Simulation summary

Crystal & Symmetry & System & Method & Result & experiment \\
\hline
Mg4B6O12Te & I-43m & (310) facet & r²SCAN & surface energy γ 1.0 J/m^2 & - \\
CuAuAsP3 & P-1 & - & r2SCAN+rVV10 & computed E_gap 0.1 eV & - \\
Rb2AuAs & Cmcm & - & r2SCAN, of the electrons alone, at long wavelengths & birefringence δ 0.627; refractive index n 2.473 & - \\
Ca2AgNi2V3O12 & P2_1/c & - & r2SCAN+U & shear modulus of elasticity 40 GPa; elastic modulus (E) 106 GPa & - \\
Cs4Hg3ZnIn2Al2Te12 & C2/c & - & r²SCAN & shear modulus of elasticity 9 GPa; elastic modulus (E) 24 GPa & - \\
Sr5In2Se6 & R-3m & - & r²SCAN & ΔE_f -1.9 eV per atom & - \\
Y3S3Cl & Pm-3m & - & r²SCAN & ΔE_f -2.0 eV per atom & - \\
brookite TiO2 & Pbca & (001) surface & r²SCAN & surface energy γ 1.1 J/m^2 & TiO2 (brookite, Pbca): mean surface energy = 1 J/m² (calorimetry) \\
ScBe2C2 & P-3m1 & spin-orbit: if heavy & linear response in r2SCAN & electron-phonon coupling strength 0.49 & - \\
Nb2SiC & P6_3/mmc & - & r²SCAN & volume per atom 14 Å³/atom & - \\
Li3Sm3Te2O12 & Ia-3d & - & the Hubbard-I limit (on PBEsol, with multiplets scaled to measurement) & valency of the f-element ion within the Hubbard-I approximation 3; Hubbard-I charge-transfer energy Δ_CT (filled bands → f shell) 4.4 eV & - \\
ordered InSe0.25S0.75 & Cc & - & r2SCAN+rVV10 & ΔE_f -0.7 eV per atom & - \\
tetragonal zircon bismuth vanadate & - & - & r2SCAN+D4 & volume per atom 14 Å³/atom & volume = 14.63 Å³/atom (diffraction) \\
Tl2LaSbS4 & C2 & - & r²SCAN & ion-clamped dielectric constant (r²SCAN) 8.98 & - \\
Sr4As2O & I4/mmm & - & HSE06 & HSE06 Fermi surface complexity factor for electrons 1.2; HSE06 electron effective mass along the lightest direction 0.23 m_e; maximum eigenvalue of the electron effective mass tensor at the HSE06 level 0.85 m_e; smallest HSE06 direct gap between the first and second conduction bands near the band edge 0.62 eV; assured electron complexity factor (HSE06) 1.2; assured m*_DOS,e (HSE06) 0.34 m_e & - \\
Sc4Mo5C9 & P-6m2 & - & r²SCAN & ΔE_f -0.4 eV per atom & - \\
Ca2Pd2Zn & Immm & (112) facet & r²SCAN & vacuum work function 3.2 eV & - \\
TbCo3B2 & P6/mmm & - & r2SCAN+rVV10 & bulk modulus K 214 GPa & - \\
LaWB4 & Pbam & - & r²SCAN & volume per atom 12 Å³/atom & - \\
Cu3Co2AlO6 & P63/mcm & - & r2SCAN+U & volume per atom 10 Å³/atom & - \\
TiNb2Al & Ama2 & - & r²SCAN & crystallographic density D_x 6.30 g/cc; energy above the lowest-energy combination of other phases 49 meV per atom; atomisation energy per atom 5.52 eV per atom; DOS at the Fermi level 1.20 per eV per atom & - \\
CrOs3B8 & P6_3/mmc & - & phonons alone in r2SCAN, at 300 K & mean free path of conduction electrons at room temperature with the r2SCAN meta-GGA 17.0 nm & - \\
NaCl-type zirconium monoarsenide & - & - & isotropic Eliashberg theory in r2SCAN & isotropic Eliashberg T_c 7.1 K & - \\
Fe2AlB2 & Cmmm & - & r²SCAN & net magnetization 0.6 μ_B/atom & net moment = 0.48 μB/atom (at 2 K, by magnetometry, on a single crystal) \\
Zn2TiGeN4 & I-4 & - & r²SCAN & shear modulus of elasticity 78 GPa; elastic modulus (E) 203 GPa & - \\
Zr3Nb2Zn & P4mm & spin-orbit: if heavy & anisotropic Eliashberg theory in r2SCAN & T_c (anisotropic Eliashberg, r2SCAN, any SOC correction included) 7.0 K & - \\
SrWO4 & I41/amd & gap: G0W0 & the Bethe-Salpeter equation (on r2SCAN's bands) & E_b^BSE (lowest singlet exciton) 2.136 eV; energy of the first bright exciton relative to the lowest singlet exciton 301 meV; energy difference ΔE between the first non-dark singlet state and the lowest singlet state 88 meV; first bright exciton's total oscillator strength 0.60 per nm³; oscillator strength of the first bright exciton along its strongest polarization direction 1.8 per nm³; singlet–triplet exchange splitting of the lowest exciton 593.9 meV & - \\
Cu3Ge18O32 & Cm & wavelength: 555, thickness: 200 & r²SCAN & b* component in CIE L*a*b* color space -1; C* 6; α_sol (flat surface) 78 %; visible light transmittance of a film 200 nm thick 6 %; width of the energy window where the principal components of Re ε differ in sign 0.00 eV; polarization-dependent reflectance difference (555 nm) 14 points & - \\
RbNi2GaO6 & C2/m & (001) facet, nonmagnetic calculation & r2SCAN+U & E_vac − E_VBM 3.6 eV & - \\
CdIn2SnP4 & I-4 & - & HSE06+D3 & ΔE_f -0.2 eV per atom & - \\
Cs2CrH5 & P4/mmm & - & r²SCAN & net magnetization 0.0 μ_B/atom & - \\
Zr2CH2 & P-3m1 & - & GGA-PBEsol & electrical resistivity due to phonon scattering at room temperature along the least resistive direction 7.17 μΩ·cm; ρ_max/ρ_min over crystal directions 1.05; phonon-limited electrical resistivity at 77 K from the Ziman formula 0.55 μΩ·cm; phonon-limited temperature coefficient of resistivity α (300 K) 0.480 % per K; Drude scattering time τ at room temperature 37.4 fs; plasma frequency (PBEsol) 4.24 eV & - \\